First-principles data

compound & symmetry & case & lab value & method & volume per atom [Å^3/atom] \\
\hline
AgRuRh$_2$Co$_2$ & Pm & (2+2) SL & - & DFT (PBEsol) & 13.1 \\
MnRhCoAl & F-43m & - & - & DFT (PBEsol) & 12.3 \\
Sc$_6$BC & P2/m & (1+1) SL & - & DFT (r2SCAN) & 20.6 \\
NiPtO$_4$ & P-3m1 & (4+4) SL & - & r2SCAN+rVV10 & 10.6 \\
W$_2$IrPt & Pmm2 & (1+1) SL & - & SevenNet-0 (machine-learned potential) & 15.5 \\
beta-NiMn & - & - & volume = 13.23 Å³/atom (diffraction) & hybrid DFT (HSE06) & 13.0 \\
inverse Heusler Fe$_2$CoGa & - & - & Fe2CoGa (Fm-3m): volume = 11.99 Å³/atom (diffraction) & DFT (PBEsol) & 11.4 \\
CaYSe2 & P4/mmm & - & - & DFT (PBEsol) & 23.8 \\
NbZnCd$_2$ & P4/mmm & - & - & DFT (PBEsol) & 17.5 \\
CoIrAl2 & P4/mmm & 1 + 1 superlattice & - & AM05 & 12.3 \\
CoNi & P4/nmm & (4+4) SL & - & DFT-LDA & 10.0 \\
Sn3Pb3SeSTe4 & Pm & 1/1 superlattice & - & DFT (r2SCAN) & 32.0 \\
calcium tungstate (CaWO$_4$) & I4$_1$/a & - & volume = 13.03 Å³/atom (diffraction) & PET-OMat-S (machine-learned potential) & 13.6 \\
TiCo$_2$CuAlGa & Pmm2 & (1+1) SL & - & DFT (r2SCAN) & 12.4 \\
Zr$_4$CoPt & I422 & - & - & DFT (r2SCAN) & 19.3 \\
LaCuZn$_2$Si & Imm2 & - & - & DFT (PBEsol) & 17.7 \\
Pt$_3$Mg$_2$In & P4/mmm & - & - & HSE12 & 16.3 \\
HfSc$_2$Au & P4/mmm & - & - & DFT (r2SCAN) & 21.3 \\
Cu$_3$Sn & I4/mmm & - & Cu3Sn (Cmcm): volume = 14.27 Å³/atom (293 K, diffraction) & vdW-DF3-opt1 & 13.9 \\
MgCdScN & P2/m & (1+1) SL & - & hybrid DFT (HSE06) & 18.2 \\
Sc4Te2SeS & R3m & 2 + 2 superlattice & - & DFT (PBEsol) & 21.1 \\
Nb$_2$Co & I4/mcm & - & - & PET-OMat-S (machine-learned potential) & 15.7 \\
fergusonite yttrium niobate & - & - & volume = 12.36 Å³/atom (diffraction) & DFT (r2SCAN) & 12.3 \\
Zn4SSe3 & I-42m & - & - & DFT (r2SCAN) & 21.9 \\
TiCoSi & Pnma & - & - & PET-OMat-S (machine-learned potential) & 13.0 \\
In$_2$Ag$_3$Au$_3$Sb$_2$ & P2$_1$/m & (2+2) SL & - & DFT (r2SCAN) & 21.4 \\
CuCd$_5$ & P4/mmm & - & - & PET-OMat-S (machine-learned potential) & 20.4 \\
Sr$_2$CdSi & Amm2 & - & - & r2SCAN-L & 31.6 \\
tetragonal BaO2 & I4/mmm & - & volume = 16.33 Å³/atom (diffraction) & AM05 & 16.6 \\
Sc$_8$FeRuCo$_2$ & P2$_1$2$_1$2 & (2+2) SL & - & PET-OMat-S (machine-learned potential) & 19.0 \\
WFeCo$_4$ & F-43m & - & - & PET-OMat-S (machine-learned potential) & 11.6 \\
ordered Hf$_{0.5}$Ti$_{0.5}$Ir & P4/mmm & (1+1) SL & - & DFT (r2SCAN) & 16.1 \\